Zn4MgSTe4 [#119] by DFT-LDA -> mean electron mass 0.10 electron masses
Pb3O4 [#55] by r2SCAN meta-GGA -> volume 17.0 Å³ per atom [measured: Pb3O4 (P42/mbc): volume = 18.20 Å³/atom (293 K, diffraction)]
HfZrB4 [P6/mmm], -1% biaxial strain in the (10-10) plane by HSE06 hybrid DFT -> density of states within about 0.2 eV of the Fermi level 0.091 states/eV per atom, energy relative to the unstrained cell 4.156 meV/atom, mean in-plane stress, positive in tension -6.765 GPa
MoV3Nb2 [#166], under biaxial strain of -3% in the (0001) plane by r²SCAN+SOC -> energy relative to the unstrained cell 26.26 meV/atom, mean in-plane stress, positive in tension -9.130 GPa